DFT results

[TASK] Na6Si3OS8 [No. 14], at the r2SCAN geometry: calculated band gap = 5.09 eV; vs expt.: Na6Si3OS8 (monoclinic): band gap 3.57 eV
[GGA-PBE] CaZn2N2 (calcium zinc nitride) [No. 164]: calculated band gap = 0.64 eV; vs expt.: band gap 1.92 eV (trigonal, isostructural to CaMg2N2, ceramic, 300 K, photoluminescence)
[r2SCANh] ZnTe [F-43m]: calculated band gap = 2.34 eV; vs expt.: band gap 2.26 eV (298 K)
[r2SCAN+D3] 1T-hafnium ditelluride [No. 164]: calculated band gap = 0.00 eV
[LC-ωPBE] demicheleite-(I) (BiSI) [Pnma], on the r2SCAN+rVV10 structure: calculated band gap = 6.86 eV; vs expt.: band gap 1.59 eV
[G0W0 from HSE06] β-gallium(II) sulfide, r2SCAN+rVV10 optimized structure: calculated band gap = 2.95 eV; vs expt.: band gap 2.5 eV
[PBE0] BaNd2CuO5 (barium neodymium copper oxide) [No. 127] (remark: 4f levels left out): calculated band gap = 4.38 eV
[LDA] zircon-type YAsO4 [I41/amd]: calculated band gap = 4.14 eV
[G0W0 from HSE06] CsIO3 (cesium iodate) [No. 160], at the r2SCAN geometry: calculated band gap = 5.85 eV; vs expt.: band gap 4.2 eV (powder)
[QSGW with the vertex] wurtz-stannite CdLi2GeS4, at the r2SCAN geometry: calculated band gap = 4.28 eV; vs expt.: optical gap 3.1 eV (at an unstated temperature, by diffuse reflectance)
[HSE06+D3] γ-CsPbI3 [Pnma]: calculated band gap = 2.30 eV
[mBJ] Sn2P2Se6 (tin selenohypodiphosphate) [No. 14], r2SCAN+rVV10 optimized structure: calculated band gap = 1.52 eV; vs expt.: band gap 1.73 eV (single crystal)
[r2SCAN-L] rhombohedral boron carbide [No. 166]: calculated band gap = 1.64 eV; vs expt.: band gap 2.09 eV (boron carbide, exact stoichiometry not stated; later revised value)
[LC-ωPBE] orthorhombic lanthanum scandate [No. 62], at the r2SCAN geometry: calculated band gap = 11.38 eV; vs expt.: band gap 6.0 eV (onset of optical conductivity)
[an optimally tuned hybrid with spin-orbit coupling] ZnAs2 [P21/c], on the r2SCAN structure: calculated band gap = 0.95 eV; vs expt.: band gap 0.9 eV (298 K)
[r2SCAN+D4] wurtzite magnesium telluride: calculated band gap = 3.21 eV; vs expt.: band gap 3.49 eV (β, wurtzite, direct)
[TASK] LaCuOTe [P4/nmm], on the r2SCAN structure: calculated band gap = 1.93 eV; vs expt.: band gap 2.31 eV (298 K, bulk sample)
[SCAN] diaspore (AlO(OH)) [Pnma]: calculated band gap = 6.62 eV
[r2SCAN0] RbSn2Br5 (rubidium tin bromide) [No. 140]: calculated band gap = 3.99 eV; vs expt.: band gap 3.08 eV (powder, diffuse reflectance)
[PBE0] LiF (lithium fluoride) [No. 225]: calculated band gap = 12.29 eV; vs expt.: band gap 13.6 eV (direct, at zone centre)
[r2SCANh] γ-cuprous iodide [No. 216]: calculated band gap = 2.45 eV; vs expt.: band gap 3.12 eV
[CAM-B3LYP] hexagonal praseodymium sesquioxide, at the r2SCAN geometry (remark: 4f levels left out): calculated band gap = 8.38 eV; vs expt.: optical gap 3.9 eV (at an unstated temperature, on a single crystal)
[HSE06] Li2Mo2O11Se2 [No. 31]: calculated band gap = 3.77 eV
[vdW-DF3-opt2] rock salt rubidium hydride: calculated band gap = 2.77 eV; vs expt.: optical gap 4.91 eV (at an unstated temperature, by optical transmission)